First-principles data

Calculations on tetragonal Sc2Ba3F12 [#127] with r2SCAN yield a V/N of 14.8 A^3/atom. With r2SCAN, we obtain for tetragonal PtCo3 [#139] a V/N of 12.2 A^3/atom. Experimentally, Ba3Nb6Si4O26 (P-62m) has a volume of 14.19 Å³/atom (diffraction). With r2SCANh, we obtain for Ba3Nb6Si4O26 [P31m] a V/N of 14.1 A^3/atom. With r2SCAN+D4, we obtain for hexagonal MoC2 [#194] a V/N of 9.5 A^3/atom. Calculations on monoclinic CrNiO2 [#12] with r2SCAN yield a V/N of 10.7 A^3/atom. Calculations on monoclinic TiNa2Se3 [#12] with r2SCAN+rVV10 yield a V/N of 22.0 A^3/atom. With r2SCAN, we obtain for hexagonal VRaO3 [#194] a V/N of 13.6 A^3/atom. Experiment gives NaErO2 (C2/c) a volume of 13.45 Å³/atom (diffraction). Calculations on NaErO2 [C2/c] with r2SCAN yield a V/N of 13.1 A^3/atom. Experiment gives Y2SrO4 (Pnma) a volume of 14.58 Å³/atom (diffraction). With r2SCAN, we obtain for CaFe2O4-type Y2SrO4 a V/N of 14.6 A^3/atom. Calculations on orthorhombic Zr2O3S [#29] with r2SCAN yield a V/N of 12.7 A^3/atom. Calculations on CaAl2Se4 [Cccm] with r2SCAN+rVV10 yield a V/N of 24.9 A^3/atom. Calculations on hexagonal Ba4O3 [#194] with r2SCAN+rVV10 yield a V/N of 24.8 A^3/atom. With r2SCAN, we obtain for orthorhombic Mn2WB4 [#71] a V/N of 8.5 A^3/atom. Calculations on rhombohedral Y4SiSe3 [#166] with PBEsol yield a V/N of 23.5 A^3/atom. With r2SCAN, we obtain for trigonal AgRb3 [#147] a V/N of 73.0 A^3/atom. When HBO2 (P21/c) is measured, the volume is 8.87 Å³/atom (diffraction). Calculations on monoclinic HBO2 [#4] with r2SCAN yield a V/N of 7.0 A^3/atom. With r2SCAN+rVV10, we obtain for rhombohedral perovskite CsGeCl3 a V/N of 30.8 A^3/atom. Calculations on AgZnF5 [C2/c] with r2SCANh yield a V/N of 13.6 A^3/atom. With r2SCAN, we obtain for orthorhombic Pd5Te4 [#25] a V/N of 23.0 A^3/atom. With r2SCAN, we obtain for rhombohedral Al4Mg3C4Se [#166] a V/N of 12.7 A^3/atom. With r2SCAN, we obtain for rhombohedral VNbTi6CN7 [#160] a V/N of 9.6 A^3/atom. With r2SCAN0, we obtain for triclinic Rb3Ba2W2O12As [#2] a V/N of 20.6 A^3/atom. Calculations on rhombohedral ZrY2N2F2 [#166] with r2SCAN+D4 yield a V/N of 13.4 A^3/atom. With r2SCAN, we obtain for rhombohedral MoBO3 [#167] a V/N of 10.0 A^3/atom. Calculations on Mg4RhCu [I422] with r2SCAN yield a V/N of 17.9 A^3/atom. With r2SCAN+rVV10, we obtain for triclinic InTlCs2Sb2 [#2] a V/N of 38.9 A^3/atom. Calculations on trigonal Pb5Ca [#164] with r2SCAN yield a V/N of 30.3 A^3/atom. Calculations on rhombohedral Al3Ga9Sc7Y9La3SbO48 [#146] with r2SCAN yield a V/N of 12.5 A^3/atom. With r2SCAN, we obtain for tetragonal Ti3N5 [#87] a V/N of 10.6 A^3/atom. With r2SCAN+U, we obtain for Na4NiO3 [C2/m] a V/N of 13.2 A^3/atom. Calculations on orthorhombic AlGa2P3 [#51] with r2SCAN yield a V/N of 20.5 A^3/atom. Calculations on orthorhombic Cs2NO3Br [#62] with r2SCAN+rVV10 yield a V/N of 24.5 A^3/atom.